DFT results

Task: estimate the LDA result for ordered InSb0.75P0.25 (P-43m, #215) (+1.5% axial strain along [110] at fixed cross-section).
Answer: lowest optical phonon at the zone centre (negative if imaginary) 42.68 cm⁻¹

Task: estimate the PBEsol result for Mg2HgZnS4 (Cm) (remark: without LO-TO splitting).
Answer: highest zone-center phonon frequency 361 cm-1

Task: estimate the PBE result for EuMnO2 (europium manganese oxide) (R-3m, #166) (+2% biaxial strain in (0001), no Poisson relaxation) (remark: not the ground state).
Answer: net magnetic moment 2.88 μB/atom

Q: What does LDA give for fluorite-type CoSi2 (Fm-3m) (remark: without LO-TO splitting)?
A: The highest zone-center phonon frequency is 349 cm-1.

Task: estimate the LAK result for double perovskite AgCs2SbCl6 (Fm-3m, #225).
Answer: volume 31.4 Å³/atom
Experimentally, it has a volume of 30.32 Å³/atom (213 K, diffraction).

Task: estimate the PBEsol+D3(BJ) result for Cs2AgLaCl6 (cesium silver lanthanum chloride) (Fm-3m, #225).
Answer: calculated band gap 3.58 eV

Task: estimate the SevenNet-0 (machine-learned potential) result for Sc4GaN5 (Immm).
Answer: formation energy -1.59 eV/atom

Q: What does PBEsol give for magnetite (Fe3O4) (Fd-3m, #227) (remark: doubtful)?
A: The density of states within about 0.4 eV of the Fermi level is 0.450 states/eV per atom.